DFT results

Sn3Si5Ge8 [Pmm2] by PET-MAD-S 1.6 (machine-learned potential) (remark: without LO-TO splitting) => ω_max(Γ) 387 cm-1
Ru [Fm-3m] by GGA-PBEsol => K0 343 GPa [observed: Ru (phase not stated): bulk modulus 314.7 GPa (single crystal, 73 K, Reuss value from single-crystal elastic constants)]
Cu2NbBiO6 [R-3] by GGA-PBE => cell volume per atom 13 Å^3/atom
ZrSnS4, sheet, uniaxially strained in-plane by +0.8%, normal to a shortest lattice vector by HSE06@PBE => ionization energy 7.2 eV
HfZr2VS8 [P3m1, #156] by rev-vdW-DF2 => E_f -1.5 eV/atom
MnZnO2 [Cm] by rigid-ion Morse (force field) (remark: doubtful) => K0 114 GPa
MnGeO3 [R3c, #161], P = 2.5 GPa by r²SCAN (remark: not the ground state) => cell volume per atom 10 Å^3/atom [observed: MnGeO3 (Pbca) at ambient pressure: volume 12.20 Å³/atom (diffraction)]
V6AlSb [Pm-3, #200], +3% (111) biaxial strain by GGA-PBE => computed bandgap energy 0.0 eV
InVTe3 [P3m1, #156], +1% (0001) biaxial strain by PBE+D3(BJ) => D(E) averaged from about 0.2 eV below to about 0.2 eV above EF 0.642 states/eV per atom, degree of spin polarisation around EF 93.32 %, maximum local spin moment 1.973 Bohr magnetons, strain energy Es 1.206 meV atom⁻¹, average in-plane stress (tensile positive) 0.730 GPa
Hf2CrN3 [C2/m, #12], ordered, space group Immm by MACE-MPA-0 (machine-learned potential) => cell volume per atom 11 Å^3/atom
ordered Ga1.5Al0.5O3 [Cm, #8], -0.8% uniaxial deformation along [010] by PET-MAD-S 1.6+D3(BJ) (machine-learned potential) => strain energy Es 0.617 meV atom⁻¹, uniaxial tensile stress (negative in compression) -2.460 GPa
YYbAl2O6 [P-3m1, #164] by GGA-PBEsol => elastic stiffness constant C13 153.5 GPa, elastic stiffness constant C33 289.5 GPa, elastic stiffness constant C44 134.5 GPa, Hill-averaged Poisson ratio 0.293, longitudinal sound velocity vl (polycrystalline) 7.229 km s⁻¹, isotropic aggregate VS 3.913 km s⁻¹